How well do first-principles methods describe Ba3Y2Cu2PtO10 (C2/m)?

Volume
- calculated, HSE06 hybrid DFT: 14.32 Å³/atom
- calculated, r2SCAN+U: 14.39 Å³/atom
- calculated, r2SCAN meta-GGA: 14.38 Å³/atom
- experiment: 14.38 Å³/atom (diffraction)